Computed values

- zinc orthostannate (#65), point defect V_{O}, on the 4j site with fractional coordinates 0, 0.28, 0.5: r2SCAN with HSE06 band edges (remark: further charges may be stable) (0/+2) transition level above the valence band 1.86 eV, (0/+2) transition level below the conduction band 0.62 eV
- rutile tin dioxide, migration of the Y_{Sn}–V_{Sn} pair, 5- charge state: r²SCAN (remark: r2SCAN's barrier changed by -0.40 eV from the smaller supercell to the larger, so it may not be converged in the cell's size; The guest and the vacancy have formal charges of one sign, so they may repel, and be kept together only by the definition; this method missed its lab check) barrier to long-range migration in 3D 2.52 eV
- La₂YMg₆ (#191), (10-10) surface, LaMg₂ termination above YMg₂: r²SCAN surface energy γ 0.8 J m-2
- BaSe3 (P-421m), (001) surface, ending in 2 Se over Se: r2SCAN+rVV10 height of occupied surface states above the valence-band maximum (VBM) 0.42 eV, direction-averaged surface stress (tensile positive) 0.5 N/m
- Gd₃NbO₇ (#2), (102) surface, O termination above O and O: r²SCAN displacement of surface oxygen atoms away from the middle of the slab -0.07 angstrom
- TiSn₃O₈ (#71), point defect F_{O}, Wyckoff site 8m, x = 0.24, y = 0, z = 0.19: HSE06 (remark: further charges may be stable) (0/+1) donor level above the valence band 3.14 eV, donor ionization energy (0/+1) 0.64 eV
- Pb2UO2(PO4)2 (P-1), neutral O vacancy, site 2i at 0.36 0.36 0.89, O-rich: r²SCAN formation energy before geometry optimization 4.09 eV, change in total magnetization 2 μB
- Ba2Zn3As2O2 (I4/mmm), (103) surface, ending in BaZn over As and, on the other side, ending in ZnO over BaZn: r²SCAN average surface energy of the two slab faces 0.68 J m-2, average of the principal surface stresses (mean of both faces, tension positive) 1.1 N/m
- Ca4GeN4 (P21/c), N on Ge's site: HSE06 (-1/+1) transition level above the valence band 1.75 eV, (-1/+1) transition level below the conduction band 0.71 eV, (-2/-1) double acceptor level above the valence band 2.33 eV, (-2/-1) double acceptor level below the conduction band 0.12 eV
- kyanite-type Al2GeO5 (P-1), interstitial H, in the growth that favours it most: r2SCAN with HSE06 band edges defect formation energy ΔHD,q (q = +1, EF = EV) -2.13 eV, defect formation energy ΔHD,q (q = -1, EF = EV) 6.82 eV
- orthorhombic BeSiN2 (Pna21): r²SCAN average volume per atom 8 Å3/atom; vs experiment: volume = 8.36 Å³/atom (diffraction)
- hafnium oxide (#29), point defect Rh_{Hf}: DD-RSH-CAM (remark: further charges may be stable) zero-phonon energy for hole capture at a centre of charge -2 4.10 eV, Franck-Condon shift dFC for capture of a hole by a center of charge -2 1.53 eV, average phonon energy ⟨ħω⟩ for hole trapping at a defect of charge -2 54 meV, lower-bound Huang-Rhys factor for capture of a hole by the defect with charge -2 28.2, classical activation energy for non-radiative capture of a hole by the defect with charge -2 1.08 eV, free-to-bound emission peak (radiative hole capture, initial q = -2) 2.57 eV